## ZB indium arsenide, +1.5% strain applied along the [111] axis
PBE results
atomic volume: 29.9 Å³ per atom
measured: unstrained InAs (F-43m): volume 27.79 Å³/atom (diffraction)

## wurtzite boron phosphide (P63mc), biaxially strained by -1% in the (0001) plane
PET-OMat-S (machine-learned potential) results
atomic volume: 11.6 Å³ per atom
measured: unstrained BP (F-43m): volume 11.77 Å³/atom (diffraction)

## Ge2SnTiO6 (P4/mmm)
SevenNet-0 (machine-learned potential) results
atomic volume: 12.5 Å³ per atom

## PtInGa (F-43m)
LDA results
minimum optical phonon frequency ω_min at the Γ point (imaginary modes negative): 143.9 1/cm

## Ti2CN (R-3m), in the Zr2CN lattice
PW91 results
density of states N(E) averaged over approximately E_F ± 0.2 eV: 0.459 states/eV per atom
mean carrier speed at the Fermi energy: 4.579 10⁵ m/s

## AsSbSeTe2 (P21/m)
PET-OMAD-S+D3(BJ) (machine-learned potential) results
bulk modulus: 52 GPa

## W4S7Se (Pm), -1% strain applied along the [010] axis
PBE0@PBE results
computed E_g^dir: 2.533 eV

## ZrSn2S3Se3, sheet, on the lattice of TiSn2S3Se3
LDA results
remark: doubtful: the gap is so narrow that the bands may be inverted
electron band mass: 0.38 m₀

## InGa2PSb2 (Imm2), +1.6% strain applied along the [100] axis
PBEsol results
atomic volume: 27.6 Å³ per atom

## ε-FeSi (P213), at 8 GPa
GW (G0W0@PBE) results
remark: doubtful: the step to a band edge, which was taken from another method's bands, may not hold here
computed band-gap energy: 0.18 eV
measured: FeSi (ε, B20, P213) at ambient pressure: band gap 0.06 eV

## Al4Sb3As (P3m1)
PET-MAD-S 1.6 (machine-learned potential) results
bulk modulus: 55 GPa

## GaInAlN3 (Imm2)
MACE-MPA-0 (machine-learned potential) results
atomic volume: 10.5 Å³ per atom

## Mn2AlO5 (Cmcm)
r2SCAN results
highest spin magnetic moment among all atomic sites: 3.450 Bohr magnetons

## CdHgTe2 (P3m1), sheared by +5.4% between the [11-20] and [1-100] axes
PBE results
average nearest-neighbor distance: 2.863 Å
shortest Hg–neighbor distance in the first coordination shell: 2.864 Å
maximum first-shell Hg–neighbour separation r_max: 2.894 Å

## antiperovskite Ca3NBi (Pm-3m)
MACE-MPA-0 (machine-learned potential) results
bulk modulus: 51 GPa

## α-quartz silica
HSE06@PBE results
computed band-gap energy: 7.54 eV
measured: band gap 9.0 eV (quartz, approximate)

## ZrTiSe4 (P-4m2)
r2SCAN results
atomic volume: 22.8 Å³ per atom
measured: ZrTiSe4 (P2/m): volume 23.13 Å³/atom (diffraction)

## Ti2NbVO8 (Pmmm)
PBEsol results
density of states N(E) averaged over approximately E_F ± 0.4 eV: 0.422 states/eV per atom
spin polarization near the Fermi level: 58.48 %
highest spin magnetic moment among all atomic sites: 1.293 Bohr magnetons

## L21 CrCo2Al, +1.5% biaxial strain parallel to (111), zero out-of-plane strain
PBEsol results
computed band-gap energy: 0.00 eV
measured: unstrained CrCo2Al (L2_1, Fm-3m): band gap 0 eV (metallic, no gap)

## HfZrSiGeTe8, sheet, -1% uniaxial strain along the shortest lattice vector
optB88-vdW results
computed E_g^dir: 0.756 eV

## TiVSiGe (Pmm2)
rSCAN results
formation energy: -0.33 eV atom⁻¹

## MoReSe4 (P-6m2)
r²SCAN+rVV10 results
net magnetic moment μ: 0.15 μB/atom

## TaW2MoS8 (Pmm2), -3% uniaxial strain along [100], other dimensions held
GFN1-xTB (tight binding) results
density of states N(E) averaged over approximately E_F ± 0.4 eV: 0.361 states/eV per atom
E(ε) − E(0): 9.672 meV atom⁻¹
σ (uniaxial, tension positive): -6.446 GPa

## YLaCo2Si2 (P4mm), at 6 GPa
PBE results
density of states N(E) averaged over approximately E_F ± 0.2 eV: 0.747 states/eV per atom